DFT results

DFT-PBE run on rhombohedral GeRu5Si4 (R-3m, No. 166), +3.6% [1-100]/[11-20] shear strain finished: D(E) averaged from about 0.2 eV below to about 0.2 eV above E_F = 0.146 states/eV per atom
optB88-vdW run on Nb6AlSb (Pm-3) finished: D(E) averaged from about 0.2 eV below to about 0.2 eV above E_F = 1.308 states/eV per atom
DFT-PBEsol run on Sn2Ge5Si (R3m), -3% biaxial strain in the (0001) plane finished: D(E) averaged from about 0.2 eV below to about 0.2 eV above E_F = 0.223 states/eV per atom
SevenNet-0 (machine-learned potential) run on rhombohedral HfO6SiZn2 (R3, No. 146) finished: bulk modulus B = 224 GPa
DFT (LDA) run on InGaAl2Sb4 (Cm) finished: hole conductivity effective mass (directional harmonic mean) = 0.075 m₀
DFT-PBE run on orthorhombic CuF4Ni (Cmmm, No. 65) (remark: doubtful) finished: cell volume per atom = 12 Å³ per atom
GW (G0W0 from LDA) run on 1T-HfS2, [1-100] axis strained uniaxially by +1% finished: theoretical minimum direct energy gap = 2.821 eV
DFT-r2SCAN run on BaS2 (Cmce) finished: theoretical minimum direct energy gap = 2.328 eV
DFT-PBE run on orthorhombic Ni3Pt (Cmmm, No. 65), +3% [010]/[100] shear strain finished: average nearest-neighbor distance = 2.553 Å, min. Pt–1NN distance = 2.553 Å, largest Pt–ligand distance in the first coordination shell = 2.641 Å
HSE06@PBE run on trigonal MgS4Zn3 (P3m1, No. 156), fixed CdZn3S4 cell finished: theoretical minimum direct energy gap = 3.414 eV [experimental value: Zn0.75Mg0.25S (alloy, P63mc): band gap 3.95 eV (film, 300 K, optical transmission)]
DFT-PBE run on S3SeSn4, 2D form (remark: doubtful) finished: EA = 3.3 eV
DFT (LDA) run on monoclinic AlIn3N6Y2 (Cm, No. 8) (remark: doubtful) finished: hole conductivity effective mass (directional harmonic mean) = 0.727 m₀
SevenNet-0 (machine-learned potential) run on trigonal C3Nb2Ta (P-3m1, No. 164) (remark: without LO-TO splitting) finished: ω_max(Γ) = 593 cm-1
DFT-PBE run on wurtzite GaSb (P63mc) finished: cell volume per atom = 30 Å³ per atom
DFT (LDA) run on trigonal Ge2SbScTe5 (P3m1, No. 156), (0001) biaxial strain, ε = -2.4% finished: cell volume per atom = 26 Å³ per atom
SevenNet-0 (machine-learned potential) run on trigonal GeSi2Sn (P3m1, No. 156), (0001) biaxial strain, ε = -2% (remark: without LO-TO splitting) finished: ω_max(Γ) = 356 cm-1